formula & symmetry & method & ΔH$_f$ [eV atom⁻¹] & experimental value \\
\hline
SrCrO3 & P4/mmm & r²SCAN & -2.68 & - \\
HfTa$_3$SiB$_3$O$_{16}$ & P$\bar{4}$m2 & r²SCAN & -2.99 & - \\
GdBi$_{15}$O$_{16}$(SO$_3$)$_8$ & P1 & r²SCAN & -1.44 & - \\
Bi$_4$Sc$_{11}$MoS$_{24}$ & Pm & r²SCAN & -1.61 & - \\
Nb$_{17}$V$_{16}$Ge$_{15}$ & Cm & r²SCAN & -0.46 & - \\
Ca$_3$Cd$_2$O$_4$(OH)F & R$\bar{3}$m & HSE06+D3 & -2.34 & - \\
NaPrTe$_2$ & I4$_1$/amd & r2SCAN+rVV10 & -1.56 & - \\
In12Ga11Si2P23 & P3m1 & r2SCANh & -0.38 & - \\
In$_{12}$Ga$_{11}$Ge$_2$P$_{23}$ & Pmm2 & r2SCANh & -0.40 & - \\
NaPb$_3$SnV$_3$O$_{12}$ & P$\bar{3}$ & HSE & -1.97 & - \\
Nb5Se2S2 & P42/n & r²SCAN & -0.91 & - \\
HfGeTe & P4/nmm & r2SCAN+rVV10 & -0.77 & - \\
LaNi$_2$Sb$_2$ & P4/nmm & r²SCAN & -0.74 & - \\
Ca$_2$CuGa$_2$P$_3$ & P$\bar{6}$m2 & r²SCAN & -0.87 & - \\
barium metaniobate (BaNb$_2$O$_6$) & Pbam & r²SCAN & -3.12 & - \\
zirconium(IV) telluride (ZrTe$_2$) & P$\bar{3}$c1 & r2SCAN+D4 & -1.04 & ZrTe2 (P-3m1): formation enthalpy -294.1 kJ/mol (powder, 298.15 K, fluorine combustion calorimetry) \\